VCrN2 [Pmm2] by DFT-PBEsol -> formation enthalpy -1.10 eV per atom
YTaO4 [P-4m2] by DFT (r2SCAN) (remark: doubtful: it includes the strain energy of another functional's geometry) -> formation enthalpy -3.36 eV per atom; vs observed: YTaO4 (M' monoclinic, P2/c): formation enthalpy = -2067 kJ/mol (powder, 298 K, oxide melt solution calorimetry with literature oxide enthalpies)
RuPtCu2Al8 [C222] by DFT-PBEsol -> formation enthalpy -0.38 eV per atom
Na2AgNbO4 [P-6m2] by MACE-MPA-0 (machine-learned potential) -> formation enthalpy -1.63 eV per atom
BaTaIr6Si4 [P6/mmm] by DFT-PBE (remark: doubtful: it includes the strain energy of another functional's geometry) -> formation enthalpy -0.34 eV per atom
SnO2 [P3121] by rSCAN (remark: doubtful: it includes the strain energy of another functional's geometry) -> formation enthalpy -1.48 eV per atom; vs observed: SnO2 (rutile, P42/mnm): formation enthalpy = -138.8 kcal/mol
RuCoIrTiSi8 [Pmm2] by DFT (r2SCAN) (remark: doubtful: it includes the strain energy of another functional's geometry) -> formation enthalpy -0.37 eV per atom
Sn2Si3C4Ge [R3m] by DFT (r2SCAN) (remark: doubtful: it includes the strain energy of another functional's geometry) -> formation enthalpy 0.39 eV per atom